Calculated properties

Within r2SCAN, Sc₂CuAl₃ (space group No. 166) is found to have a compression modulus of 101 GPa. Within r2SCAN+rVV10, SrLa₃Si₄ (space group No. 44) is found to have a compression modulus of 66 GPa. Y3NiSi3 (space group C2/m) was studied in r2SCAN, where its compression modulus equals 97 GPa. AlO(OH) (space group No. 62) was studied in r2SCAN, where its compression modulus equals 135 GPa. As measured, AlO(OH) (Pmn21) has a bulk modulus of 152 GPa (powder, static compression). CsSiTe₂ (space group No. 137) was studied in r2SCAN, where its compression modulus equals 6 GPa. V13O14 (space group P-1) was studied in r2SCAN, where its compression modulus equals 185 GPa. Sr2SF2 (space group I4/mmm) was studied in r2SCAN+rVV10, where its compression modulus equals 61 GPa. LaI (space group No. 187) was studied in r2SCAN, where its compression modulus equals 43 GPa. Within r2SCAN+rVV10, FrPaS₃ (space group No. 221) is found to have a compression modulus of 70 GPa. SrBON (space group P21/c) was studied in r2SCAN, where its compression modulus equals 85 GPa. Within PBEsol, fluorite-type CoSi2 (space group Fm-3m) is found to have a compression modulus of 196 GPa. Experiment gives CoSi2 (Fm-3m) a bulk modulus of 158 GPa (298 K, 660 Å film on Si(100), from fitted C11 and C12, Brillouin scattering). LaScGeTe (space group No. 131) was studied in r2SCAN, where its compression modulus equals 57 GPa.